Calculated properties

| Crystal | Space group | Case | Functional | Remark | Result | experiment |
|---|---|---|---|---|---|---|
| Ca2Tl3Al | Cm | - | PBEsol | - | θD from the mean sound velocity 164.3 K | - |
| ordered In0.25Al0.75 | Cmmm | - | r2SCAN+SOC | - | cell volume per atom 19 Å^3/atom | - |
| lead cadmium selenide PbCd5Se6 | C2/m | - | HSE03 | - | CBM effective mass 0.22 m₀ | - |
| Ti-Cu-Al compound TiCu4Al | F-43m | - | HSE06 | doubtful: it includes the strain energy of another functional's geometry | enthalpy of formation -0.1 eV/atom | - |
| Mg-Lu-Pd-Ag compound MgLuPdAg | F-43m | - | WC | doubtful: it includes the strain energy of another functional's geometry | enthalpy of formation -0.6 eV/atom | - |
| Hg4Zn4Se7S | P1 | - | MACE-MPA-0 (machine-learned potential) | - | cell volume per atom 27 Å^3/atom | - |
| ordered InP0.25As0.25Sb0.5 | P3m1 | - | HSE06 | - | theoretical energy gap 0.0 eV | - |
| Ba-Ag compound Ba2Ag | I4/mmm | - | PBEsol | - | K0 17 GPa | - |
| ordered MgS0.4Te0.6 | I-4m2 | under +3.6% shear between [110] and [001] | PBEsol | - | lowest optical-branch frequency at the BZ center (negative for an imaginary mode) 39.08 cm⁻¹; average ε∞ 5.270; static refractive index n(0) averaged over directions 2.296 | - |
| tungsten telluride W3Te4 | P6_3/m | - | HSE06 | - | lowest optical-branch frequency at the BZ center (negative for an imaginary mode) 52.15 cm⁻¹ | - |
| MgSrBaB2S6 | Cm | - | PET-MAD-S 1.6 (machine-learned potential) | - | cell volume per atom 22 Å^3/atom | - |
| ordered SbSeBr0.75Cl0.25 | Cm | - | r2SCAN+D3(BJ) | - | cell volume per atom 30 Å^3/atom | - |
| rocksalt magnesium monoxide | - | -0.8% axial strain in the [110] direction | PBEsol | - | ΔE vs. the undeformed cell 0.585 meV/atom; tension-positive uniaxial stress -2.522 GPa | - |
| Mn-Pd-Ni compound MnPdNi2 | P4/mmm | - | r2SCAN+SOC | - | density of states within about 0.2 eV of the Fermi energy 0.571 states/eV per atom; highest spin magnetic moment among all atomic sites 3.836 Bohr magnetons; largest absolute orbital contribution to an atom's magnetic moment 0.042 Bohr magnetons | - |
| Ac4N2S3 | C2/m | - | HSE06 | - | enthalpy of formation -2.0 eV/atom | - |
| ordered Ta0.5Nb0.5Mo5 | C2/m | - | PBEsol | - | K0 266 GPa | - |
| ordered CsAuZnTe0.5Se1.5 | Cm | - | PET-MAD-S 1.6 (machine-learned potential) | - | cell volume per atom 31 Å^3/atom | - |
| Hf2CCd | R3m | - | MACE-MPA-0 (machine-learned potential) | - | enthalpy of formation -0.6 eV/atom | - |
| PbMgLi2Se3S | P1 | - | r2SCAN | - | ρ 4.179 g cm⁻³; mean nearest-neighbour distance 2.487 Å; lattice parameter along the a axis 5.906 Å; unit cell dimension b 5.959 Å; lattice parameter c 7.152 Å; ⟨d⟩ from the Pb site to its 4 NNs 2.612 Å | - |
| niobium titanium ruthenium nitride NbTi2RuN4 | P3m1 | - | AM05 | - | theoretical energy gap 0.0 eV | - |
| lanthanum orthoniobate | I4_1/a | - | SevenNet-l3i5+D3(BJ) (machine-learned potential) | - | cell volume per atom 14 Å^3/atom | LaNbO4 (C2/c): volume 13.95 Å³/atom (diffraction) |
| AuYOS | R-3m | - | LDA | doubtful: it includes the strain energy of another functional's geometry | enthalpy of formation -2.0 eV/atom | - |
| iron nickel silicide Fe2NiSi | Imm2 | - | PBEsol+DMFT | - | maximum PM-phase persistent d-shell moment 2.337 Bohr magnetons; largest instantaneous d-shell magnetic moment 2.600 Bohr magnetons | - |
| AlGa3Se6 | Cm | - | HSE06 | - | theoretical energy gap 2.8 eV | - |
| Cs2HgFBr3 | Immm | - | PBEsol | - | lowest optical-branch frequency at the BZ center (negative for an imaginary mode) -31.17 cm⁻¹; average ε∞ 3.682; static refractive index n(0) averaged over directions 1.919 | - |
| LiZn3 | P63/mmc | - | PBEsol | - | room-temperature resistivity 6 μΩ cm | - |
| barium molybdenum zinc nitride Ba2MoZnN | P4/mmm | - | r2SCAN | - | theoretical energy gap 0.0 eV | - |
| magnesium yttrium oxide MgY3O | Pm-3m | - | MACE-MPA-0 (machine-learned potential) | without LO-TO splitting | maximum zone-center phonon frequency (no LO-TO splitting) 328 cm⁻¹ | - |
| χ-Co3W | - | biaxially strained by -2% in the (0001) plane | EAM (force field) | without LO-TO splitting | maximum zone-center phonon frequency (no LO-TO splitting) 312 cm⁻¹ | - |
| L12 Ir3Nb | - | +3% axial strain in the [110] direction | r2SCAN+D3(BJ)-ATM | - | density of states within about 0.2 eV of the Fermi energy 0.362 states/eV per atom; mean carrier speed at the Fermi energy 6.409 10⁵ m/s; ΔE vs. the undeformed cell 21.62 meV/atom; tension-positive uniaxial stress 14.95 GPa | - |
| Mg-Rh-Cu compound MgRhCu2 | I-4m2 | - | HSE06 | - | density of states within about 0.2 eV of the Fermi energy 0.292 states/eV per atom; mean carrier speed at the Fermi energy 7.834 10⁵ m/s | - |
| lithium vanadium telluride LiVTe2 | P6_3/mmc | biaxially strained by +2% in the (0001) plane | PBEsol | - | ΔE vs. the undeformed cell 5.773 meV/atom; average in-plane stress (tensile positive) 2.223 GPa | - |